First-principles data

Within revTPSS, Mg2Ag5 (Immm) (remark: doubtful: it includes the strain energy of another functional's geometry) is found to have an enthalpy of formation of -0.06 eV/atom. The (100) surface plane of Cs2PdI6 (I4/mmm) (thickness t = 4.4 Å) was studied in r2SCAN, where its ionization potential equals 5.98 eV. Within PET-OMat-S+D3(BJ) (machine-learned potential), the Al_Zn defect (site 4 of 4) in ordered Mg0.375Zn0.625O (Cm) (on 1 of 10 sublattice sites) is found to have a ΔE_sub of -2.50 eV. A 2D sheet of GaTeCl (Pnnm) (number of layers: 3) was studied in PBE+D4, where its CBM depth below vacuum equals 4.34 eV. WZrSeTe3 (P3m1) was studied in rVV10, where its electronic DOS in a window of about ±0.4 eV centered on the Fermi energy equals 0.442 states/eV per atom. Within revPBE, the (010) surface plane of ordered Zr0.25Ti1.75N (Amm2) (thickness t = 7.0 Å) is found to have a calculated band gap of 0.00 eV. A 2D sheet of V2MoO8 (Cm) (1 monolayer) was studied in rVV10, where its avg. NN distance r_NN equals 1.730 Å, its thickness excluding van der Waals radii equals 4.311 Å, its unit cell dimension a equals 3.636 Å and its cell length b equals 18.78 Å. Within PBE+D3, the neutral Vac_S defect (site 3 of 4) in ordered Cd0.75Hg0.25S (P3m1) (relative to the pure elements, supercell of 32 atoms) (remark: doubtful: it includes the strain energy of another functional's geometry) is found to have a ΔE_f of 3.32 eV. InGaCdO4 (Cm) was studied in HSE06@PBE, where its calculated band gap equals 2.17 eV. Within PBEsol, the Cl_S defect in lithium gallium disulfide (P-3m1) (on 1 of 18 sublattice sites) is found to have a ΔE_sub of -0.22 eV. The (110) surface plane of LiAgTe (F-43m) (thickness t = 9.2 Å) was studied in PBE+D3(BJ), where its ionization potential equals 4.38 eV. tetragonal WO3 (P4/ncc) was studied in PBE, where its unit cell dimension a equals 5.320 Å and its lattice constant c equals 7.993 Å. In the lab, WO3 (P4/ncc) shows a = 5.288, c = 7.863 Å (diffraction). Within LDA, the Ga_Si defect (site 6 of 7) in NbSi7C8 (P3m1) (with 4.76% gallium) is found to have a unit cell dimension a of 3.098 Å, a lattice constant c of 20.59 Å and a per-atom volume change ΔV/V_0 of 0.955 %. HfSnS2Se2 (C2) was studied in r2SCAN, where its unit cell dimension a equals 8.386 Å, its cell length b equals 10.56 Å, its lattice constant c equals 5.892 Å, its theoretical density equals 4.627 g/cm3, its avg. NN distance r_NN equals 2.439 Å and its avg. distance from S to its 2 NNs equals 2.404 Å. The (10-10) surface of SiC (P63/mmc) (12.5 Å film) was studied in PBE, where its electron work function equals 5.90 eV. As measured, SiC (6H, P63mc) has a work function of 4.7 eV (300 K, n-type). Within PBE+D3(BJ), the Br_S defect in WVS2Se2 (P-6m2) (on 1 of 8 sublattice sites) is found to have an electronic DOS in a window of about ±0.4 eV centered on the Fermi energy of 0.362 states/eV per atom, a spin polarisation of the electronic states near the Fermi level of -14.93 %, a total spin magnetic moment of the cell of 3.033 μ_B and a largest atomic spin magnetic moment of 0.710 μ_B. The O_N defect (site 1 of 2) in β-trisilicon tetranitride (on 1 of 16 sublattice sites) was studied in PBEsol (remark: doubtful), where its total spin magnetic moment of the cell equals 0.111 μ_B and its largest atomic spin magnetic moment equals 0.004 μ_B. ordered GaTe0.5Se0.5 (P-3m1) was studied in optB86b-vdW, where its harmonic mean of the directional hole effective masses equals 0.116 m_e. Co2AlPb2 (P-3m1) was studied in SevenNet-l3i5 (machine-learned potential), where its bulk modulus K equals 43 GPa. ordered ScTa0.5Nb0.5O4 (P2) was studied in PBE, where its electron effective mass equals 2.04 m_e. The neutral Ge_Si defect in Y2GeSiO7 (Cm) (relative to the pure elements, supercell of 55 atoms) was studied in PBEsol, where its ΔE_f equals 3.48 eV. The (11-20) surface plane of α-aluminum trihydride (thickness t = 4.4 Å) was studied in PBE, where its calculated smallest valence-to-conduction band gap at the same k-point equals 3.210 eV. As measured, bulk AlH3 (R-3c) has an optical gap of 3.72 eV (powder, UV-vis diffuse reflectance absorption edge). CdSnI2Br2 (C2/m) was studied in rev-vdW-DF2, where its enthalpy of formation equals -0.93 eV/atom. The Cd_Au defect in Cr3Si-type V3Au (on 1 of 8 sublattice sites) was studied in PBEsol (remark: doubtful), where its total spin magnetic moment of the cell equals 0.931 μ_B. Within PBE, the (11-20) surface plane of yttrium orthoscandate (P3m1) (thickness t = 3.5 Å) is found to have an ionization potential of 5.01 eV. TiWC2 (R-3m) was studied in LDA, where its enthalpy of formation equals -0.54 eV/atom. IrCoNiSi6 (I4mm) was studied in r2SCAN, where its electronic DOS in a window of about ±0.2 eV centered on the Fermi energy equals 0.285 states/eV per atom. Within PBE+D3(BJ), a 2D sheet of 1T-hafnium(IV) sulfide (number of layers: 2) is found to have a cleaving energy of 0.41 J m-2. Within HSE06, the (001) surface plane of B1 caesium chloride (thickness t = 6.9 Å) is found to have an ionization potential of 6.64 eV. Measurements on CsCl (Pm-3m) find an ionisation energy of 7.71 eV (photoelectric threshold). ordered Ge0.5SiSn0.5C (I-4m2) was studied in r2SCAN, where its unit cell dimension a equals 3.494 Å, its lattice constant c equals 15.18 Å, its theoretical density equals 4.868 g/cm3, its avg. NN distance r_NN equals 2.084 Å and its minimum interatomic distance equals 2.004 Å. The As_Sn defect (3-fold site) in Ge2Si3C3Sn2 (P3m1) (on 1 of 6 sublattice sites) was studied in PET-OMat-S (machine-learned potential), where its ΔE_sub equals 1.20 eV. A 2D sheet of GST-124 (R3m) (1 monolayer) was studied in optB88-vdW (remark: doubtful), where its CBM depth below vacuum equals 4.46 eV.